DFT-r2SCAN predicts that C15 Mo2Zr in Fd-3m (at 10 GPa) has a ρ(300 K) of 11.6 uOhm cm.

DFT-PBEsol predicts that gamma titanium monoaluminide has a ρ(300 K) of 19.8 uOhm cm. Experiment gives TiAl (phase not stated) a resistivity of 48.5 μΩ cm (fused sample).

DFT-PBEsol gives body-centered cubic vanadium metal (+1.5% uniaxial strain along [001], other dimensions held) (remark: doubtful) a ρ(300 K) of 25.2 uOhm cm. Experimentally, unstrained V (bcc, Im-3m) has a resistivity of 20 μΩ cm (298 K).

DFT-PBEsol predicts that hexagonal Be (beryllium) in P63/mmc (at 5 GPa) (remark: doubtful) has a ρ(300 K) of 3.1 uOhm cm. Experiment gives Be (P63/mmc) at ambient pressure a resistivity of 3.56 μΩ cm (polycrystal, 293 K, handbook value).

DFT-r2SCAN gives alpha-Ta2C in P-3m1 (-1.2% biaxial strain in the (0001) plane) a ρ(300 K) of 13.9 uOhm cm. In the lab, unstrained Ta2C (P-3m1) shows a resistivity of 49 μΩ cm (293 K).

DFT-PBEsol predicts that tetragonal NbSiAs in P4/nmm (+2% biaxial strain in the (001) plane) has a ρ(300 K) of 45.0 uOhm cm. When unstrained NbSiAs (P4/nmm) is measured, the resistivity is 410 μΩ cm (300 K).

DFT-r2SCAN predicts that hexagonal titanium indium nitride Ti2InN in P63/mmc has a ρ(300 K) of 34.0 uOhm cm.

DFT-PBEsol predicts that CsCl-type CaPd in Pm-3m has a ρ(300 K) of 7.8 uOhm cm.